We ran vdW-DF-cx on NiNb2O6 [Pbcn] and found that its atomic volume is 11.0 Å³ per atom. Experimentally, it has a volume of 11.16 Å³/atom (diffraction).
When 2H-aluminum nitride is calculated with BLYP, the calculated direct gap Eg^dir is 4.21 eV. Experiment gives it a band gap of 6.2 eV (wurtzite, 300 K, direct).
When hexagonal Hg3AsS4Cl [No. 186] is calculated with revPBE (remark: it relaxed far from the starting structure), the unit-cell edge length a is 7.587 angstrom and the cell length c is 13.637 angstrom. Measurements on Hg3AsS4Cl (P63mc) find a = 7.45, c = 9.022 Å (single crystal, 293 K, single-crystal X-ray diffraction).
When fayalite (iron orthosilicate) is calculated with rVV10, the atomic volume is 11.0 Å³ per atom. When it is measured, the volume is 10.91 Å³/atom (77 K, diffraction).
When triclinic FeGe(OH)6 [No. 1] is calculated with rVV10, the Fe spin moment is 3.39 Bohr magnetons.
When cubic Cd4As2I3 [No. 205] is calculated with BLYP, the enthalpy of formation is -0.40 eV per atom.
We ran r²SCAN on monoclinic lithium trihydrogen selenite [No. 7] and found that its unit-cell edge length a is 5.460 angstrom, its unit-cell edge length b is 7.935 angstrom, its cell length c is 7.137 angstrom and its β is 122.91 deg.
When antifluorite Mg2Sn [Fm-3m] is calculated with OFR2, the second-order elastic constant C33 is 94.4 GPa, the second-order elastic constant C44 is 39.5 GPa and the second-order elastic constant C66 is 39.5 GPa. Experiment gives Mg2Sn (Fm-3m) a C44 of 36.6 GPa (sound velocities).
We ran GGA-PBEsol on monoclinic Bi2Hg3S2Cl8 [No. 12] and found that its enthalpy of formation is -0.77 eV per atom.
We ran revPBE+D3 on orthorhombic Fe7C3 [No. 62] and found that its rigidity modulus μ of the isotropic aggregate is 107 GPa, its Young's modulus (isotropic average) is 283 GPa, its orientation-averaged Poisson's ratio is 0.321, its second-order elastic constant C11 is 391 GPa, its second-order elastic constant C12 is 182 GPa and its second-order elastic constant C13 is 191 GPa.
When cubic GaNb4S8 [No. 216] is calculated with OFR2, the magnetic moment per atom is 0.00 μB/atom.
When filled skutterudite LaFe4Sb12 is calculated with r2SCAN+D4, the bulk modulus B0 is 78 GPa. In the lab, it shows a bulk modulus of 88.9 GPa (polycrystal, experimental value quoted from Recknagel et al.).
We ran r2SCAN+D4 on Cu4O3 [I41/amd] and found that its Cu spin moment is 0.57 Bohr magnetons. When it is measured, the ordered moment is 0.46 μB (single crystal, for Cu, single-crystal neutron diffraction).
When tetragonal thorium oxysulfide [No. 129] is calculated with vdW-DF3-opt2, the calculated direct gap Eg^dir is 1.07 eV. Experimentally, it has a band gap of 2.22 eV (single crystal, single-crystal optical absorption).
When orthorhombic VAu2 [No. 63] is calculated with r2SCAN+rVV10, the cohesion energy is 4.35 eV per atom.
When tetragonal barium manganese arsenide [No. 139] is calculated with AM05, the longitudinal elastic wave velocity is 3.98 km/s, the transverse speed of sound is 2.35 km/s and the Debye temperature (ΘD) is 281 K. Experiment gives BaMn2As2 (I4/mmm) a Debye temperature of 246 K (tetragonal ThCr2Si2-type, calorimetric, low-temperature heat capacity).